{"compound": "Lu10Mn12CuC18", "space_group": "Cm", "method": "DFT-r2SCAN", "remark": "the magnetic order is undecided", "net magnetic moment [μB/atom]": 0.06}
{"compound": "CdAl2S4", "space_group": "I-42m", "measured": "CdAl2S4 (tetragonal, I-4): band gap 4.2 eV (approximate)", "method": "HSEsol", "calculated band gap [eV]": 3.59}
{"compound": "SrCuO2", "space_group": "Cmcm", "method": "DFT-r2SCAN", "formation energy [eV/atom]": -1.87}
{"compound": "Ta3Mn8Al5", "space_group": "P4/mmm", "method": "DFT-r2SCAN", "largest atomic moment [μB]": 3.25, "magnetisation [T]": 1.06, "size of the spin polarisation at Fermi level [%]": 12, "lead of parallel spins over the best other order [meV per magnetic atom]": 13}
{"compound": "delafossite AgCrO2", "space_group": "R-3m", "measured": "band gap 1.68 eV", "method": "r2SCAN+U", "calculated band gap [eV]": 1.95}
{"compound": "MgFe2As2", "space_group": "P21/m", "method": "DFT-r2SCAN", "largest atomic moment [μB]": 2.85, "magnetisation [T]": 0.00, "lead of parallel spins over the best other order [meV per magnetic atom]": -105}
{"compound": "RhCuSi", "space_group": "Pnma", "method": "DFT-r2SCAN", "formation energy [eV/atom]": -0.48}
{"compound": "PbF4", "space_group": "I41/amd", "method": "DFT-r2SCAN", "calculated least direct gap [eV]": 2.30}
{"compound": "ReMn6Ir6", "space_group": "P4/mmm", "method": "DFT-r2SCAN", "volume [Å³/atom]": 13.8}
{"compound": "KAgBr3", "space_group": "Pnma", "method": "r2SCAN+rVV10", "volume [Å³/atom]": 29.2}
{"compound": "CsPbAs", "space_group": "P3m1", "method": "r2SCAN+rVV10", "shear modulus [GPa]": 12.5, "Young's modulus [GPa]": 32.1}
{"compound": "SrCaPd", "space_group": "Pnma", "method": "DFT-r2SCAN", "Bader charge of Pd [e]": -2.38}
{"compound": "Cs2RbAgI4", "space_group": "I-42m", "method": "r2SCAN+rVV10", "volume [Å³/atom]": 43.0}
{"compound": "Al(OH)F2", "space_group": "Cc", "method": "DFT-r2SCAN", "net magnetic moment [μB/atom]": 0.00}
{"compound": "ordered CsBa0.5Ca0.5Sb", "space_group": "P-4m2", "method": "r2SCAN+rVV10", "net magnetic moment [μB/atom]": 0.00}
{"compound": "CoIr", "space_group": "P4/mmm", "method": "DFT-PBEsol", "largest atomic moment [μB]": 0.85, "magnetisation [T]": 0.45, "size of the spin polarisation at Fermi level [%]": 12, "lead of parallel spins over the best other order [meV per magnetic atom]": 9}
{"compound": "Li4Mg3V2N6", "space_group": "C2/m", "method": "r2SCAN+rVV10", "volume [Å³/atom]": 9.8}
{"compound": "alpha-B6O", "measured": "volume 7.37 Å³/atom (diffraction), bulk modulus 181 GPa", "method": "AFQMC on the volume (with the RPA's size correction and r2SCAN's curve)", "volume by AFQMC [Å³ per atom]": 7.30, "bulk modulus by AFQMC [GPa]": 233}
{"compound": "TiVO4", "space_group": "P2/c", "method": "r2SCAN+U", "volume [Å³/atom]": 10.0}
{"compound": "FeRhO3", "space_group": "R3c", "method": "PBE+U", "net magnetic moment [μB/atom]": 0.00}
{"compound": "GdBrCl", "space_group": "P3m1", "method": "r2SCAN+rVV10", "volume [Å³/atom]": 27.8}
{"compound": "ZnRhF6", "space_group": "R-3", "method": "DFT-r2SCAN", "energy to give off F2 [eV per molecule]": 2.70, "mass that the first step gives off as F2 [%]": 6.7}
{"compound": "MnNb3O6", "space_group": "Immm", "method": "DFT-PBE", "net magnetic moment [μB/atom]": 0.00}
{"compound": "CsRbPtCd", "space_group": "F-43m", "method": "DFT-r2SCAN", "net magnetic moment [μB/atom]": 0.00}
{"compound": "Hf2NiP2", "space_group": "P63/mmc", "method": "DFT-r2SCAN", "net magnetic moment [μB/atom]": 0.00}
{"compound": "BaUAu4", "space_group": "P6/mmm", "method": "DFT-PBE", "largest atomic moment [μB]": 2.46, "magnetisation [T]": 0.00, "size of the spin polarisation at Fermi level [%]": 0.0, "lead of parallel spins over the best other order [meV per magnetic atom]": -1}
{"compound": "Sr2MnGaO5", "space_group": "Ima2", "method": "r2SCAN+U+rVV10", "density [g/cm³]": 5.31, "energy above competing phases [meV/atom]": -13}
{"compound": "PtO2", "space_group": "I4/m", "method": "HSE06+D3", "volume [Å³/atom]": 12.9}
{"compound": "double perovskite Ba2MnMoO6", "method": "DFT-r2SCAN", "lesser of the donor's d share of the valence edge and the acceptor's d share of the conduction edge [%]": 57}
{"compound": "La2CuNiO6", "space_group": "R-3", "method": "DFT-r2SCAN", "density [g/cm³]": 7.27, "energy above competing phases [meV/atom]": -4, "cohesive energy [eV/atom]": 5.73, "states at Fermi level [per eV per atom]": 0.15}
{"compound": "Lu2NiOs3", "space_group": "P63/mmc", "method": "DFT-PBE", "volume [Å³/atom]": 17.0}
{"compound": "CaGdCu2Ge2", "space_group": "P-3m1", "method": "DFT-r2SCAN", "formation energy [eV/atom]": -0.62}